crystal; symmetry; case; theory; remark; result; measured
FeCoB2; #11; -; r²SCAN; -; "N(E) within ~0.2 eV of E_F 0.463 states/eV per atom; spin polarisation near the Fermi level -58.31 %; maximum spin magnetic moment on a single atom 1.547 μ_B"; -
PbSbO3; Pm-3m; -; PW91; -; N(E) within ~0.2 eV of E_F 0.143 states/eV per atom; -
Ir3Pt; #65; uniaxially strained by +0.8% along [100]; GGA-PBE; -; "N(E) within ~0.2 eV of E_F 1.282 states/eV per atom; strain energy 1.353 meV/atom; applied uniaxial stress (σ > 0 for tension) 3.430 GPa"; -
MoReS4; -; sheet, +2.4% biaxial strain in its plane; r²SCAN; -; N(E) within ~0.2 eV of E_F 0.514 states/eV per atom; -
SnHfSe4; #65; -; GGA-PBE; -; N(E) within ~0.2 eV of E_F 0.204 states/eV per atom; -
Ti4MoN5; #12; biaxially strained by -3% in the (001) plane, cell otherwise fixed; GGA-PBEsol; -; "N(E) within ~0.2 eV of E_F 0.355 states/eV per atom; strain energy 43.96 meV/atom; mean in-plane stress (negative in compression) -27.03 GPa"; -
NiZn; R-3m; started as CuPt type; WC; -; "N(E) within ~0.2 eV of E_F 0.739 states/eV per atom; Fermi-surface average of v_F 4.347 10⁵ m/s; energy relative to the CsCl-type phase 132.5 meV/atom"; -
Ta2NbSi6; C222; -1.2% uniaxial strain along [010]; r²SCAN; -; N(E) within ~0.2 eV of E_F 0.328 states/eV per atom; -
In2NAs; P3m1; -; PBE+D3; -; N(E) within ~0.2 eV of E_F 0.198 states/eV per atom; -
ordered In0.5Ga0.5P0.5Sb0.5; #6; -; LAK; -; N(E) within ~0.2 eV of E_F 0.029 states/eV per atom; -
V; Im-3m; -; GGA-PBEsol; -; "N(E) within ~0.2 eV of E_F 1.714 states/eV per atom; Fermi-surface average of v_F 4.092 10⁵ m/s; temperature of fusion (T_fus) 2172 K"; melting point = 2183 K (CRC Handbook value)
LuRuB; P-62m; +2% biaxial strain in the (0001) plane; AM05; doubtful; N(E) within ~0.2 eV of E_F 0.767 states/eV per atom; -
MnP-type platinum silicide; -; under biaxial strain of +1.2% in the (001) plane; GGA-PBE; -; "N(E) within ~0.2 eV of E_F 0.241 states/eV per atom; strain energy 3.318 meV/atom; mean in-plane stress (negative in compression) 2.962 GPa"; -
ScAuGa; #186; -; LAK; -; N(E) within ~0.2 eV of E_F 0.569 states/eV per atom; -
PtCu2Al3; #42; under 3 GPa; GGA-PBEsol; -; N(E) within ~0.2 eV of E_F 0.350 states/eV per atom; -
InBC; #194; -; SCAN; -; N(E) within ~0.2 eV of E_F 0.224 states/eV per atom; -
zirconium monosilicide (ZrSi); #65; in the TiSi lattice; r²SCAN; -; N(E) within ~0.2 eV of E_F 0.318 states/eV per atom; -
Ag5CuSn2; #6; biaxially strained by +2.4% in the (001) plane, cell otherwise fixed; r²SCAN; -; "N(E) within ~0.2 eV of E_F 0.281 states/eV per atom; strain energy 12.17 meV/atom; mean in-plane stress (negative in compression) 4.193 GPa"; -
hcp lithium metal; -; -; RPBE+D3; -; "N(E) within ~0.2 eV of E_F 0.489 states/eV per atom; Fermi-surface average of v_F 7.696 10⁵ m/s"; -
ordered HfSi0.5Ge0.5; #47; -; WC; -; N(E) within ~0.2 eV of E_F 0.447 states/eV per atom; -
hafnium monosilicide (HfSi); #65; -; DFT-LDA; -; N(E) within ~0.2 eV of E_F 0.398 states/eV per atom; -
Fe3CoPt3; #8; -; DFT-LDA; -; "N(E) within ~0.2 eV of E_F 1.044 states/eV per atom; spin polarisation near the Fermi level -41.12 %; maximum spin magnetic moment on a single atom 2.713 μ_B"; -
germanium antimonide (GeSb); #225; -; GGA-PBE; doubtful; N(E) within ~0.2 eV of E_F 0.541 states/eV per atom; -
MgLu2Ta; #225; -; GGA-PBEsol; -; "N(E) within ~0.2 eV of E_F 2.049 states/eV per atom; Fermi-surface average of v_F 1.891 10⁵ m/s"; -
Fe2MnNi; #166; -; vdW-DF-cx; doubtful; "N(E) within ~0.2 eV of E_F 1.313 states/eV per atom; Fermi-surface average of v_F 2.890 10⁵ m/s; spin polarisation near the Fermi level -10.48 %; maximum spin magnetic moment on a single atom 1.188 μ_B"; -
titanium monosilicide (TiSi); #65; under biaxial strain of -2.4% in the (100) plane; GGA-PBEsol; -; "N(E) within ~0.2 eV of E_F 0.552 states/eV per atom; mean in-plane stress (negative in compression) -3.944 GPa"; -
hcp Zn; P63/mmc; +2% uniaxial strain along [0001]; GGA-PBEsol; -; "N(E) within ~0.2 eV of E_F 0.186 states/eV per atom; applied uniaxial stress (σ > 0 for tension) 2.395 GPa"; -
RuNiGe2; Pmc21; +2.4% biaxial strain in the (001) plane, other dimensions held; vdW-DF-cx; -; N(E) within ~0.2 eV of E_F 0.274 states/eV per atom; -
Mg4Ag3Au; Im-3m; -2.25% biaxial strain in the (001) plane; PBEsol+SOC; -; N(E) within ~0.2 eV of E_F 0.285 states/eV per atom; -
AgC6; #191; -; GFN1-xTB (tight binding); -; N(E) within ~0.2 eV of E_F 0.366 states/eV per atom; -
AuNbCSn; #156; under 0.5 GPa; r2SCAN+rVV10; doubtful; N(E) within ~0.2 eV of E_F 0.499 states/eV per atom; -
Si5C3Ge2; #44; uniaxially strained by +2% along [001]; DFT-LDA; -; N(E) within ~0.2 eV of E_F 0.145 states/eV per atom; -